Compound & Space group & Case & expt. & Theory & Remark & Result \\
\hline
BaV2F12 & P1 & sheet, 1 layer & - & SG4 & doubtful: it includes the strain energy of another functional's geometry & formation energy -2.9 eV atom⁻¹ \\
BaMg2AuSi & I4mm & - & - & PET-OMat-S (machine-learned potential) & - & wavenumber of the lowest-lying optical phonon at the Brillouin zone centre (negative if imaginary) 79.46 cm⁻¹ \\
Sc2S3 & R-3 & neutral Sc interstitial, 30-atom cell & undoped Sc2S3 (Fddd): band gap 2.53 eV (powder, diffuse reflection spectroscopy) & HSE06 & - & computed widest DOS gap near the Fermi level E$_{F}$ 1.684 eV; computed energy gap between occupied and unoccupied states 0.000 eV \\
LaZrNi$_{8}$B$_{2}$ & P6/mmm, No. 191 & - & - & r2SCAN+rVV10 & - & average DOS within approximately ±0.4 eV of the Fermi level 0.566 states/eV per atom \\
Ba$_{5}$Ta$_{4}$O$_{15}$ & P$\bar{3}$m1, No. 164 & ruthenium atom occupying a tantalum lattice site (3-fold site), substituted fraction x = 1/4 & undoped Ba5Ta4O15 (P-3m1): band gap 3.98 eV (powder, UV-vis diffuse reflectance) & HISS & - & computed widest DOS gap near the Fermi level E$_{F}$ 3.714 eV; computed energy gap between occupied and unoccupied states 3.714 eV; net μ$_{spin}$ per cell 3 Bohr magnetons; maximum spin magnetic moment on a single atom 1.657 Bohr magnetons \\
NbRhAs2 & Pnma & - & - & PBEsol & - & average DOS within approximately ±0.4 eV of the Fermi level 0.458 states/eV per atom; Voigt–Reuss–Hill shear modulus 91.96 GPa; E$_{Hill}$ 235.8 GPa; polycrystalline Poisson's ratio ν (Hill average) 0.282; speed of sound (longitudinal, polycrystalline) 5.800 km s⁻¹; transverse elastic wave velocity in the polycrystal 3.196 km s⁻¹ \\
TaVSe5 & Pmn21 & - & - & vdW-DF3-opt2 & - & hole effective mass (harmonic mean over directions) 0.762 m_0 \\
ordered Ga$_{0.875}$Al$_{0.125}$Se$_{0.625}$S$_{0.375}$ & P3m1, No. 156 & - & - & r2SCAN+D3(BJ) & - & computed widest DOS gap near the Fermi level E$_{F}$ 1.564 eV; computed energy gap between occupied and unoccupied states 1.564 eV \\
h-TiAl$_{2}$ & - & iron atom occupying an aluminum lattice site (site 3 of 3), substituted fraction x = 1/24 & - & r2SCAN & - & average DOS within approximately ±0.4 eV of the Fermi level 0.493 states/eV per atom; electron spin polarization in an energy window around E$_{F}$ -1.19 %; net μ$_{spin}$ per cell 2.318 Bohr magnetons; maximum spin magnetic moment on a single atom 2.566 Bohr magnetons \\
La$_{2}$Sn$_{2}$O$_{7}$ pyrochlore & - & arsenic atom occupying an oxygen lattice site (next to 4 La), substituted fraction x = 1/28 & - & r2SCAN & - & lattice constant a 10.85 angstrom; average distance from the dopant site to its 4 nearest neighbors 2.575 angstrom; per-atom volume change ΔV/V$_{0}$ 3.401 % \\
TaMoS$_{2}$Se$_{2}$ & P3m1, No. 156 & iodine atom occupying a selenium lattice site (site 1 of 4), substituted fraction x = 1/12 & - & rVV10 & - & substitutional energy 1.0 eV \\
Ba$_{2}$As & Fm$\bar{3}$m, No. 225 & neutral barium vacancy, 24-atom supercell, As-rich conditions & - & HSE06 & doubtful: it includes the strain energy of another functional's geometry & formation enthalpy -0.9 eV \\
ZrTiSe3Te & Pm & neutral Te-on-Se antisite (site 4 of 6), 24-atom cell, from the pure elements & - & r2SCAN+D3(BJ) & - & formation enthalpy 0.8 eV \\
Au$_{8}$In$_{2}$Ge(0 0 1) slab & Immm, No. 71 & 11.8 Å thin film & - & PBEsol & doubtful & average DOS within approximately ±0.2 eV of the Fermi level 0.427 states/eV per atom \\
Y$_{6}$AuAg$_{5}$ & P2/m, No. 10 & - & - & BEEF-vdW & - & average DOS within approximately ±0.4 eV of the Fermi level 0.857 states/eV per atom \\
ordered SrSe$_{0.8}$Te$_{0.2}$(0 0 1) slab & I4/m, No. 87 & 6.3 Å thin film & - & BEEF-vdW & doubtful: it includes the strain energy of another functional's geometry & γ$_{surf}$ 0.4 J/m^2 \\
ordered PbSe$_{0.375}$S$_{0.625}$ & P2/m, No. 10 & - & - & LDA & doubtful: it includes the strain energy of another functional's geometry & formation energy -0.5 eV atom⁻¹ \\
Y$_{3}$Ni$_{8}$Ag & Cm, No. 8 & neutral yttrium vacancy (next to 1 Ag, 12 Ni and 3 Y), 36-atom supercell & - & r2SCAN & - & average DOS within approximately ±0.4 eV of the Fermi level 0.890 states/eV per atom \\
B20 PdGa(0 0 1) slab & - & 14.6 Å thin film & - & HSE06 & - & average DOS within approximately ±0.2 eV of the Fermi level 0.219 states/eV per atom \\
MgCd$_{2}$Sn$_{2}$Se$_{5}$ & R3m, No. 160 & - & - & MACE-MPA-0 (machine-learned potential) & - & Voigt–Reuss–Hill shear modulus 21.45 GPa; E$_{Hill}$ 56.68 GPa; C11 77.47 GPa; C12 37.98 GPa; C13 40.40 GPa; C33 84.12 GPa \\
Mg$_{2}$ZnO$_{3}$ & P4$_{2}$/mmc, No. 131 & mercury atom occupying a zinc lattice site, substituted fraction x = 1/8 & - & HSE06 & - & computed widest DOS gap near the Fermi level E$_{F}$ 3.401 eV; computed energy gap between occupied and unoccupied states 3.401 eV \\
V$_{5}$W$_{2}$Cr & I4/mmm, No. 139 & molybdenum atom occupying a chromium lattice site, substituted fraction x = 1/4 & - & OFR2 & - & average DOS within approximately ±0.4 eV of the Fermi level 1.155 states/eV per atom \\
Sc$_{3}$BiSbTe & C2, No. 5 & - & - & MACE-MPA-0 (machine-learned potential) & - & Voigt–Reuss–Hill shear modulus 37.62 GPa; E$_{Hill}$ 93.55 GPa; maximum zone-centre vibrational frequency of the computational cell 197.1 cm⁻¹; mixing energy relative to Sc$_{3}$Sb$_{2}$Te and Sc$_{3}$Bi$_{2}$Te in the C2/c structure 1.615 meV per atom; polycrystalline Poisson's ratio ν (Hill average) 0.243; speed of sound (longitudinal, polycrystalline) 4.207 km s⁻¹ \\
Sr$_{3}$Pd$_{7}$In$_{2}$ & R$\bar{3}$m, No. 166 & barium atom occupying a strontium lattice site (20-fold site), substituted fraction x = 1/12 & - & HSE06 & - & substitutional energy 0.2 eV \\